{"compound": "VTaNbC3", "space_group": "P3m1", "method": "PBEsol", "c-axis resistivity–mean free path product [10⁻¹⁶ Ω m²]": 9.747}
{"compound": "6H-ZnS", "space_group": "P63mc", "system": "-1.6% biaxial strain in the (0001) plane", "method": "Stillinger-Weber (force field)", "strain energy [meV/atom]": 3.961, "mean in-plane stress σ∥ (positive = tensile) [GPa]": -2.245}
{"compound": "Fe2CoPt2Ir3", "space_group": "Pmm2", "method": "PBEsol", "mean density of states in a window of roughly ±0.2 eV centred on EF [states/eV per atom]": 1.087, "spin polarization ratio near the Fermi energy [%]": 6.63, "maximum local spin moment [μB]": 2.859}
{"compound": "monoclinic WMoSSe3", "space_group": "Cm", "method": "LDA", "hole eff. mass (directional harmonic avg.) [m_0]": 0.879}
{"compound": "hexagonal Pd3Co3GeSi2", "space_group": "P-6", "method": "MACE-MPA-0 (machine-learned potential)", "remark": "without LO-TO splitting", "top zone-centre optical mode [1/cm]": 353}
{"compound": "AlN", "space_group": "P63/mmc", "method": "PBE", "volume per atom [Å³ per atom]": 9, "measured": "AlN (P63mc): volume 10.43 Å³/atom (diffraction)"}
{"compound": "trigonal TiTaN2", "space_group": "P-3m1", "method": "r²SCAN", "calculated energy gap [eV]": 0.0}
{"compound": "Bi2SbS3", "space_group": "P-3m1", "system": "at 2 GPa", "method": "PBE+D3(BJ)", "remark": "doubtful", "density of states at the Fermi level [states/eV per atom]": 0.494}
{"compound": "trigonal InGaAlN3", "space_group": "P3m1", "method": "r²SCAN", "remark": "doubtful: it includes the strain energy of another functional's geometry", "formation energy per atom [eV/atom]": -0.7}
{"compound": "rhombohedral ordered Mg0.2Zn0.8O", "space_group": "R3m", "system": "-1% biaxial strain in the (10-10) plane", "method": "PBEsol", "hole eff. mass (directional harmonic avg.) [m_0]": 0.537, "strain energy [meV/atom]": 1.475, "mean in-plane stress σ∥ (positive = tensile) [GPa]": -1.852}
{"compound": "monoclinic ScGa3O6", "space_group": "Cm", "method": "PBE", "softest optical mode frequency at q = 0 (negative if unstable) [1/cm]": 84.97}
{"compound": "vacancy-ordered double perovskite Cs2HfI6", "method": "PBEsol", "remark": "without LO-TO splitting", "top zone-centre optical mode [1/cm]": 151}
{"compound": "monoclinic ordered Mg0.5Zn0.5O", "space_group": "Cm", "method": "HSE06@PBE", "calculated energy gap [eV]": 3.7, "measured": "Mg0.5Zn0.5O (alloy): band gap 4.5 eV (film, metastable solid solution)"}
{"compound": "orthorhombic AuO2", "space_group": "Cmcm", "method": "PBEsol", "remark": "doubtful: it includes the strain energy of another functional's geometry", "formation energy per atom [eV/atom]": 0.2}
{"compound": "rhombohedral CaMn4O8", "space_group": "R-3m", "system": "+1% biaxial strain in the (0001) plane", "method": "r²SCAN", "net spin moment [μ_B/atom]": 0.8}
{"compound": "tetragonal ordered KI0.5Br0.5", "space_group": "P4/mmm", "method": "RPBE", "calculated direct gap Eg,dir [eV]": 4.119}
{"compound": "double perovskite MgBa2TeO6", "method": "GW (G₀W₀@PBE)", "calculated energy gap [eV]": 4.2}
{"compound": "Sr2TiRuO6", "space_group": "P4/mmm", "system": "at 6 GPa", "method": "PBE", "calculated energy gap [eV]": 0.0}
{"compound": "rhombohedral NiO", "space_group": "R-3m", "system": "+2% uniaxial strain along [11-20], other dimensions held", "method": "PBEsol", "remark": "doubtful", "average electron effective mass [m_0]": 0.92}
{"compound": "Sn3N4", "space_group": "I-43d", "method": "PBE+D3", "remark": "doubtful: it includes the strain energy of another functional's geometry", "formation energy per atom [eV/atom]": 0.3}
{"compound": "monoclinic KLi7Ni2O6", "space_group": "C2/m", "method": "PBE+U", "lattice constant a [Å]": 10.06, "b [Å]": 3.611, "c-axis length [Å]": 9.960, "β angle of the conventional unit cell [degrees]": 91.70}
{"compound": "BiSbO4", "space_group": "Cmmm", "system": "+0.8% uniaxial strain along [010]", "method": "RPBE+D3", "calculated direct gap Eg,dir [eV]": 1.724}
{"compound": "trigonal ordered Mg0.25Zn0.75Se", "space_group": "P3m1", "system": "+4.5% biaxial strain in the (0001) plane, other dimensions held", "method": "PBEsol+D3(BJ)", "strain energy [meV/atom]": 38.46, "mean in-plane stress σ∥ (positive = tensile) [GPa]": 5.382}
{"compound": "cubic Mg2Ge", "method": "HSE06", "calculated direct gap Eg,dir [eV]": 1.741, "measured": "smallest direct gap 1.64 eV"}
{"compound": "WSSe", "space_group": "Cm", "system": "+1.6% biaxial strain in the (100) plane, other dimensions held", "method": "LDA", "average electron effective mass [m_0]": 0.48}
{"compound": "orthorhombic MgSeO4", "space_group": "Cmcm", "system": "on the lattice of MgSO4", "method": "HSE06@PBE", "calculated direct gap Eg,dir [eV]": 5.306}
{"compound": "tetragonal Fe5Co3Pt2", "space_group": "P4/mmm", "system": "-3% biaxial strain in the (001) plane", "method": "PBEsol", "volume per atom [Å³ per atom]": 12}
{"compound": "orthorhombic Ba3HfTi2O9", "space_group": "Amm2", "method": "MACE-MPA-0 (machine-learned potential)", "softest optical mode frequency at q = 0 (negative if unstable) [1/cm]": -248.5}
{"compound": "Hf3ZrO8", "space_group": "P1", "method": "SevenNet-0 (machine-learned potential)", "remark": "without LO-TO splitting", "top zone-centre optical mode [1/cm]": 704}
{"compound": "trigonal Ge5Sn", "space_group": "P3m1", "method": "PBEsol", "theoretical density [g/cm³]": 5.369, "mean NN distance [Å]": 2.489, "lattice constant a [Å]": 4.124, "c-axis length [Å]": 10.12, "mean Sn-site bond distance (CN = 4) [Å]": 2.594}
{"compound": "CuCrAsI", "space_group": "R3m", "system": "+2% biaxial strain in the (0001) plane", "method": "PBE", "volume per atom [Å³ per atom]": 23}
{"compound": "monoclinic Cd6Hg2MgZnTe10", "space_group": "Pm", "method": "PBE+D4", "calculated energy gap [eV]": 0.2}